Simulation summary

DFT (PBEsol) gives SnFe6GeC2 (P4/mmm, no. 123) an atomic volume of 10.5 A^3/atom.
r2SCAN+rVV10 predicts that WReS4 (P-6m2) (at 6 GPa) has an atomic volume of 16.4 A^3/atom.
In experiments on Cs2SrV4O12 (P4/mmm), the volume is 18.40 Å³/atom (diffraction). TPSS gives Cs2SrV4O12 (cesium strontium vanadium oxide) (P4/mmm, no. 123) an atomic volume of 19.2 A^3/atom.
DFT (PBEsol) predicts that Cr3Mn3Zn2C2 (chromium manganese zinc carbide) (P4mm, no. 99) (remark: doubtful) has an atomic volume of 10.9 A^3/atom.
SevenNet-l3i5 (machine-learned potential) predicts that Pb3ZrTi2O9 (lead zirconium titanium oxide) (P4mm, no. 99) (remark: doubtful: it relaxed to a cell whose proportions differ from the given one's by over 8%) has an atomic volume of 14.5 A^3/atom.
SevenNet-0 (machine-learned potential) predicts that YSc2Ga3N6 (yttrium scandium gallium nitride) (P3m1, no. 156) (at a pressure of 3 GPa) has an atomic volume of 11.0 A^3/atom.
optB88-vdW gives ZrRuN2 (R-3m) (-1.5% uniaxial strain along [11-20]) an atomic volume of 10.7 A^3/atom.
DFT (PBEsol) gives Ga4Al2Sb2PN3 (Pm) an atomic volume of 18.2 A^3/atom.
MACE-MPA-0 (machine-learned potential) predicts that CdZnS2 (cadmium zinc sulfide) (Cm, no. 8) (+0.5% [001] uniaxial strain) has an atomic volume of 23.1 A^3/atom.
DFT (PBEsol) predicts that Pb2ZrSnO6 (lead zirconium tin oxide) (P4/mmm, no. 123) has an atomic volume of 13.9 A^3/atom.
MACE-MPA-0 (machine-learned potential) gives Ti3Ta3Al2C4 (titanium tantalum aluminum carbide) (P3m1, no. 156) ((10-10) biaxial strain, ε = -1%) an atomic volume of 12.6 A^3/atom.
DFT-LDA gives Co4GeSi3 (R3, no. 146) (+2% [11-20] uniaxial strain) an atomic volume of 10.7 A^3/atom.
DFT (PBEsol) gives ScCu2InO4 (scandium copper indium oxide) (P-3m1, no. 164) ((0001) biaxial strain, ε = +1%) an atomic volume of 13.3 A^3/atom.
MEAM (force field) gives intermetallic Mn2Fe2Co (Cm, no. 8) ((001) biaxial strain, ε = +3.6%) an atomic volume of 12.0 A^3/atom.
DFT (PBEsol) gives FeNiN (iron nickel nitride) (P4/mmm, no. 123) an atomic volume of 9.3 A^3/atom.
PET-OMAD-S (machine-learned potential) predicts that Ta3NbO10 (Pm) (-1.2% biaxial strain in the (001) plane) has an atomic volume of 13.6 A^3/atom.
r2SCAN+D3(BJ) predicts that GaHgSSe (R3m, no. 160) has an atomic volume of 23.8 A^3/atom.
DFT (PBEsol) predicts that InSbNi2O6 (R3) (-3% biaxial strain in the (0001) plane) has an atomic volume of 10.6 A^3/atom.
PBE+D3(BJ) predicts that In2AlP3 (indium aluminum phosphide) (I-4m2, no. 119) has an atomic volume of 23.8 A^3/atom.
Measurements on unstrained Cu2O (Pn-3m) find a volume of 12.96 Å³/atom (diffraction). CHGNet 0.3.0 (machine-learned potential) gives cuprite Cu2O ((001) biaxial strain, ε = +2.4%) an atomic volume of 13.1 A^3/atom.
In experiments on unstrained RbAlO2 (Fd-3m), the volume is 15.47 Å³/atom (diffraction). PET-OMAD-S (machine-learned potential) gives RbAlO2 (rubidium aluminum oxide) (Fd-3m, no. 227) ((111) biaxial strain, ε = -1.6%) an atomic volume of 15.9 A^3/atom.
In the lab, unstrained SnO2 (P42/mnm) shows a volume of 11.91 Å³/atom (diffraction). DFT (PBE) predicts that rutile SnO2 (P42/mnm) (-1.5% uniaxial strain along [100]) has an atomic volume of 12.8 A^3/atom.
In experiments on K2NiO2 (I4/mmm), the volume is 20.06 Å³/atom (diffraction). PET-OMat-S (machine-learned potential) predicts that K2NiO2 (potassium nickel oxide) (I4/mmm, no. 139) has an atomic volume of 20.6 A^3/atom.
PBE+D3(BJ) predicts that B4PN3 (P-43m, no. 215) has an atomic volume of 7.3 A^3/atom.
r2SCAN meta-GGA gives PdAuSn8 (C222) (-2.25% biaxial strain in the (001) plane) an atomic volume of 24.1 A^3/atom.
SevenNet-0 (machine-learned potential) gives SnC2O6 (C2, no. 5) an atomic volume of 10.4 A^3/atom.
DFT (PBE) gives Ni2Ge (nickel germanide) (P63/mmc, no. 194) an atomic volume of 11.9 A^3/atom.
MACE-MPA-0 (machine-learned potential) predicts that WMoN2 (tungsten molybdenum nitride) (P-6m2, no. 187) has an atomic volume of 9.9 A^3/atom.
MEAM (force field) predicts that intermetallic Fe7CoNi6 (P4/mmm, no. 123) (-1.2% [001] uniaxial strain) has an atomic volume of 11.4 A^3/atom.
When Ba2ZrO4 (I4/mmm) is measured, the volume is 17.16 Å³/atom (diffraction). MACE-MPA-0 (machine-learned potential) predicts that Ruddlesden-Popper Ba2ZrO4 (I4/mmm) has an atomic volume of 17.6 A^3/atom.
r2SCAN meta-GGA gives CoNiTi2O6 (cobalt nickel titanium oxide) (R3, no. 146) (remark: not the ground state) an atomic volume of 10.1 A^3/atom.
DFT-LDA predicts that PbHg4Se5 (lead mercury selenide) (Imm2, no. 44) has an atomic volume of 29.8 A^3/atom.